* Rb3Cr3Se2S4 in P1: HSE06 hybrid DFT volume 22.7 Å³/atom
* L12 NbRh3, -1% biaxial strain in the (111) plane: DFT (PBEsol) volume 14.0 Å³/atom [experiment: unstrained NbRh3 (Pm-3m): volume 14.34 Å³/atom (diffraction)]
* LaScO2Te in I4mm: DFT-LDA volume 18.2 Å³/atom
* Rh10ZnCd in I4/mmm: r2SCAN+D3(BJ)-ATM volume 14.0 Å³/atom
* intermetallic Hf4PtPd in P4/mmm: rev-vdW-DF2 volume 19.2 Å³/atom
* Zr2Ti2PbSb (zirconium titanium lead antimonide) in I4mm: r2SCAN+SOC volume 21.0 Å³/atom
* iron disilicide in P4/mmm: r2SCAN meta-GGA volume 12.2 Å³/atom [experiment: volume 12.88 Å³/atom (diffraction)]
* Heusler NbCo2Al in Fm-3m: DFT (PBEsol) volume 12.8 Å³/atom